1. triclinic CaGe2O5: DD-RSH-CAM theoretical DD-RSH-CAM band gap 6.35 eV
2. α-germanium(IV) nitride: DD-RSH-CAM theoretical DD-RSH-CAM band gap 4.55 eV
3. GaAl2N3 [Cm]: DD-RSH-CAM theoretical DD-RSH-CAM band gap 5.46 eV; vs experiment: GaAl2N3 (alloy, P63mc): band gap 4.87 eV (film, optical transmittance and reflectance)
4. BaC2N2Se2 [#15]: DD-RSH-CAM theoretical DD-RSH-CAM band gap 6.01 eV